formula	symmetry	system	expt.	method	remark	result
tetragonal Ti4RuAg	P4/mmm, no. 123	-	-	GGA-PBEsol	-	K0 147 GPa
monoclinic molybdenum oxytrichloride	C2, no. 5	P_O defect, sublattice concentration 1/6	-	r²SCAN+rVV10	doubtful: the result may have an error that comes from the set-up or the analysis	largest on-site spin moment 0.478 μB
K2Sb2SeTe3	P1	neutral Te-on-Se antisite, 32-atom cell, from the pure elements	-	MACE-MPA-0 (machine-learned potential)	-	E_form 0.4 eV
orthorhombic Zr4TiAl3	Fmmm, no. 69	-	-	GGA-PBEsol	-	net magnetization 0.0 μ_B/atom
tetragonal ordered Hf0.5Zr0.5O2	I4_1/a, no. 88	-	-	vdW-DF3-opt1	-	cell volume per atom 11 Å3/atom
orthorhombic BaHg2	Imma, no. 74	Au_Hg defect, sublattice concentration 1/16	-	r²SCAN	-	N(E) within ~0.4 eV of EF 0.700 states/eV per atom
PtCu3	Pm-3m	Nb substituting for Pt, 1 in 8	-	r²SCAN+rVV10	doubtful: the average over energy may be far from the value at the Fermi level itself, and can even change the other way	N(E) within ~0.4 eV of EF 0.444 states/eV per atom
Co3Ni4Al7	P4mm	Fe substituting for Al (site 1 of 7), 7.14% Fe	-	r²SCAN	doubtful: the cells may be in different spin or electronic states, so their differences needn't come from the stated change	N(E) within ~0.4 eV of EF 0.460 states/eV per atom; total magnetization of the cell 6.934 μB
hexagonal niobium nitride	P-62m, no. 189	V_N^{0} defect, simulation box of 36 atoms	-	mBEEF	-	N(E) within ~0.4 eV of EF 0.236 states/eV per atom
tetragonal ordered Rb2S0.5Se0.5	P4/mmm, no. 123	V_S^{0} defect, 48 atoms per supercell, pure elements as reference	-	optB88-vdW	doubtful: it includes the strain energy of another functional's geometry	E_form 4.8 eV
cubic perovskite barium stannate	-	-	volume = 13.87 Å³/atom (diffraction)	CHGNet 0.3.0 (machine-learned potential)	-	cell volume per atom 15 Å3/atom
monoclinic Ga6P2As3Sb	Pm, no. 6	Pb_Ga defect (next to 1 As and 3 P), sublattice concentration 1/12	-	optB86b-vdW	doubtful: it includes the strain energy of another functional's geometry	substitution energy E_sub 1.6 eV
rhombohedral MgZn5Sc3As6	R3, no. 146	-	-	GGA-PBEsol	-	ΔHf -0.5 eV/atom
cubic CaTl3 (311)	Pm-3m, no. 221	t_film = 7.2 Å	-	HSE	-	WF 3.3 eV
Hf4S3Se3Te2	P3m1	neutral Hf vacancy (site 1 of 4), 36-atom cell	-	r²SCAN+D3(BJ)	-	mean radial displacement of the defect's first coordination shell (positive outward) -0.079 angstrom; maximum displacement of a host atom from its unrelaxed position 0.123 angstrom
trigonal Ta10Ge7	P-31m, no. 162	-	-	r²SCAN+rVV10+SOC	-	N(E) within ~0.4 eV of EF 0.428 states/eV per atom
Hf2NbGe	P4/mmm	(110) surface, 9.8 Å film	-	GGA-PBEsol	-	WF 4.4 eV
trigonal Nb3SBr7	P3m1, no. 156	nanosheet, N = 2 layers	-	rVV10	-	cleaving energy 0.4 J m-2
hexagonal Y3Rh3In2	P6_3/mcm, no. 193	Sn_In defect, sublattice concentration 1/8	-	BEEF-vdW	-	N(E) within ~0.4 eV of EF 0.666 states/eV per atom
triclinic Ti2TaMoC3	P-1, no. 2	-	-	r²SCAN	-	ΔHf -0.7 eV/atom
tetragonal MoRh2Co (100)	I4/mmm, no. 139	t_film = 3.8 Å	-	GGA-PBEsol	-	γ_surf 2.9 J m-2
SrPdZnSn2	P4/nmm	(100) surface, 9.1 Å film	-	r²SCAN+D3(BJ)	-	WF 3.9 eV
trigonal VWN2	P3m1, no. 156	Ti_V defect (site 3 of 3), sublattice concentration 1/12	-	MACE-MPA-0 (machine-learned potential)	-	substitution energy E_sub -1.3 eV
FrICl2	R-3m	(11-20) surface, 9.5 Å film	-	GGA-PBEsol	-	ionization potential (IP) 5.7 eV